Calculated properties

Within PBE+D3(BJ), a 2D sheet of vanadium sulfide VS2 (R-3m) (number of layers: 1) is found to have a vacuum work function of 5.43 eV. Within DFT (PBEsol), the (0 1 0) face of orthorhombic NiGe (6.9 Å thick film) is found to have a vacuum work function of 4.67 eV. The (100) surface of AuIn4 (C2/m) (6.0 Å film) was studied in DFT (PBEsol), where its vacuum work function equals 4.02 eV. Within DFT (PBEsol), the (10-10) face of Rh-Co compound RhCo (R-3m) (6.1 Å thick film) is found to have a vacuum work function of 4.72 eV. Within rev-vdW-DF2, the (11-20) surface of HfTaC2 (R-3m) (9.7 Å film) is found to have a vacuum work function of 4.05 eV. Within PBE+D3(BJ), a sheet of LaI2 (I4/mmm) (1 layer) is found to have a vacuum work function of 3.82 eV. The (0 0 1) face of Ni-In-Bi compound Ni3In2Bi2 (C2/m) (5.1 Å thick film) was studied in DFT (PBEsol), where its vacuum work function equals 4.20 eV. Within r2SCAN meta-GGA, the (1 1 0) face of Ti-Ag-Cu compound Ti4AgCu (P4/mmm) (4.1 Å thick film) is found to have a vacuum work function of 3.93 eV. Within HSE03, a thin film exposing the (010) face of tantalum oxide Ta2O5 (≈13 Å thick, O → Se substitution at the outermost O sites) (remark: doubtful: this k-mesh is coarse for a metal) is found to have a vacuum work function of 4.36 eV. Within DFT-LDA, a 2D sheet of 1T-TiSe2 (2-layer) is found to have a vacuum work function of 5.46 eV. Within r2SCAN meta-GGA, the (0001) surface of C40 CrSi2 (P6222) (10.6 Å film) (remark: doubtful) is found to have a vacuum work function of 4.21 eV. When CrSi2 (P6222) is measured, the work function is 3.9 eV (approximate mid-value of reported values). A 2D sheet of Hf3Se5Te (Cm) (2-layer) was studied in DFT (PBEsol) (remark: doubtful), where its vacuum work function equals 5.13 eV. Within r2SCAN meta-GGA, the (1 1 1) face of Lu-Ga compound LuGa3 (Pm-3m) (4.8 Å thick film) is found to have a vacuum work function of 3.52 eV. The (1 0 0) face of Al-Cu compound Al2Cu (C2/m) (8.0 Å thick film) was studied in DFT-LDA, where its vacuum work function equals 4.27 eV. The (1 1 0) face of chromium titanium hafnium nitride CrTiHfN3 (I4mm) (8.6 Å thick film) was studied in DFT (PBEsol), where its vacuum work function equals 3.07 eV. A sheet of PbGeCTe (R3m) (2 layers) was studied in DFT-LDA (remark: doubtful), where its vacuum work function equals 3.44 eV. A sheet of BaZrTe6 (Amm2) (1 layer) was studied in PBE+D3(BJ) (remark: doubtful), where its vacuum work function equals 4.43 eV. The (11-20) surface of HfNbN2 (P-3m1) (4.5 Å film) was studied in DFT-LDA, where its vacuum work function equals 4.13 eV. A thin film exposing the (110) face of titanium oxide TiO2 (≈8 Å thick, O → Se substitution at the outermost O sites) was studied in RPBE (remark: doubtful), where its vacuum work function equals 4.36 eV. The (1 0 0) face of calcium palladium silicide CaPd2Si2 (I4/mmm) (6.2 Å thick film) was studied in r2SCAN meta-GGA, where its vacuum work function equals 3.94 eV. Within DFT (PBEsol), the (1 1 0) face of Fe-Rh-Co compound Fe2RhCo (Fm-3m) (8.2 Å thick film) is found to have a vacuum work function of 4.95 eV. Within DFT (PBEsol), a (0001) film of WSi2 (about 9 Å thick, with Cu for the outermost Si) is found to have a vacuum work function of 5.01 eV. The (1 1 0) face of β-PdCu (12.8 Å thick film) was studied in r2SCAN meta-GGA, where its vacuum work function equals 5.04 eV. The (1 0 0) face of Co-Pd compound CoPd (C2/m) (13.1 Å thick film) was studied in DFT (PBE), where its vacuum work function equals 4.88 eV. Within DFT (PBE), the (1 1 0) face of Mn-Co-Pd compound MnCo2Pd (P4mm) (7.8 Å thick film) is found to have a vacuum work function of 4.47 eV. Within DFT-LDA, the (1 1 0) face of rock-salt PbSe (6.4 Å thick film) is found to have a vacuum work function of 4.54 eV. The (1 1 0) face of half-Heusler TiNiSn (10.4 Å thick film) was studied in DFT (PBEsol), where its vacuum work function equals 4.35 eV. Within DFT-LDA, the (11-20) face of titanium niobium carbide TiNbC2 (R-3m) (4.6 Å thick film) is found to have a vacuum work function of 4.27 eV. The (1 1 1) face of fcc Rh (10.9 Å thick film) was studied in r2SCAN meta-GGA, where its vacuum work function equals 5.16 eV. When it is measured, the work function is 5.6 eV ((111) face). The (11-20) surface of Ag2GaSn (P-6m2) (9.7 Å film) was studied in DFT (PBE), where its vacuum work function equals 4.15 eV. The (11-20) surface of VC (P-6m2) (5.6 Å film) was studied in DFT (PBEsol), where its vacuum work function equals 3.72 eV. In experiments on VC (Fm-3m), the work function is 3.8 eV. Within r2SCAN meta-GGA, a thin film exposing the (101) face of Th-Cu compound Th2Cu (≈9 Å thick, Cu → Ag substitution at the outermost Cu sites) is found to have a vacuum work function of 3.41 eV.